Al2NP in P3m1 by r²SCAN → bulk modulus 123 GPa
ordered Ge$_{0.75}$Si$_{0.25}$ in P$\bar{6}$m2, -2% axial strain in the [0001] direction by GGA-PBE → volume 22.7 Å³ per atom
PbGe$_{5}$C$_{2}$ in P3m1, under an applied pressure of 16 GPa by GFN1-xTB (tight binding) → density of states within about 0.2 eV of the Fermi level 0.154 states/eV per atom
Hf$_{2}$ZrGeO$_{8}$ in Amm2 by GGA-PBEsol → formation energy -2.96 eV per atom
MgZn5O6 in P31m, +1% biaxial strain in the (10-10) plane by rigid-ion Morse (force field) → energy relative to the unstrained cell 1.140 meV/atom, mean in-plane stress, positive in tension 1.600 GPa
MgCu2ZrO4 in P-6m2 by GGA-PBE → formation energy -1.71 eV per atom
ordered Mg$_{0.25}$Hg$_{0.75}$S$_{0.5}$Se$_{0.5}$ in Cm by GGA-PBEsol → density 6.654 g/cm³, mean distance to the nearest neighbour 2.530 Å, lattice constant a 13.97 Å, lattice constant b 4.233 Å, lattice constant c 7.277 Å, β of the conventional cell 100.2 °
Pb$_{2}$GaTaN$_{4}$ in P4mm by revPBE → theoretical band gap 0.60 eV
Zr3Ge2O10 in I4/mmm, at 1.5 GPa by GGA-PBE (remark: doubtful) → density of states within about 0.4 eV of the Fermi level 0.068 states/eV per atom
C2 Pr1 Rh3 in P6/mmm, hexagonal by LDA → spin polarisation near the Fermi level 81.85 %, largest spin moment on one atom 2.010 μB
Sr$_{3}$PSb in Pmm2 by PET-OMAD-S (machine-learned potential) → formation energy -0.86 eV per atom
ScCrC$_{2}$ in P6$_{3}$/mmc by GGA-PBEsol → volume 10.0 Å³ per atom
ordered Hg$_{0.2}$Zn$_{0.8}$S in I$\bar{4}$m2 by Stillinger-Weber (force field) → lowest optical phonon at the zone centre (negative if imaginary) 45.41 cm⁻¹
zinc-blende Si$_{0.5}$Sn$_{0.5}$, +1% axial strain in the [111] direction by GW (G0W0 from PBE) → theoretical smallest direct gap 0.841 eV
GaSbP2 in P3m1 by LDA → theoretical band gap 0.00 eV
In$_{3}$ClBr$_{2}$ in P$\bar{6}$m2 by PET-OMat-S (machine-learned potential) → lowest optical phonon at the zone centre (negative if imaginary) 19.15 cm⁻¹
ZrO2 in P42/nmc by BLYP → lowest optical phonon at the zone centre (negative if imaginary) 56.00 cm⁻¹
InSbOF$_{5}$ in C2/m by SevenNet-0 (machine-learned potential) → formation energy -2.12 eV per atom
VNiSi in F-43m, +2.25% shear strain between [001] and [110] by GGA-PBEsol → density of states within about 0.2 eV of the Fermi level 1.322 states/eV per atom, mean Fermi velocity 1.447 10⁵ m/s, spin polarisation near the Fermi level 77.55 %, largest spin moment on one atom 0.742 μB, energy relative to the unstrained cell 1.929 meV/atom, shear stress 2.082 GPa
Mo3SnS8 in P-6m2 by r²SCAN+D3(BJ) → theoretical band gap 0.19 eV
KMgYN$_{2}$ in P$\bar{4}$m2, under an applied pressure of 2 GPa by TPSS → volume 20.9 Å³ per atom
Cs$_{2}$LiInCl$_{6}$ in P4/mmm by PET-MAD-S 1.6+D3(BJ) (machine-learned potential) → volume 27.8 Å³ per atom; vs experimental value: Cs2LiInCl6 (R-3m): volume = 28.02 Å³/atom (diffraction)
TiZr2S6, sheet by GGA-PBEsol → electron affinity 5.60 eV
WIrCoAl in P4mm by GGA-PBEsol → formation energy -0.46 eV per atom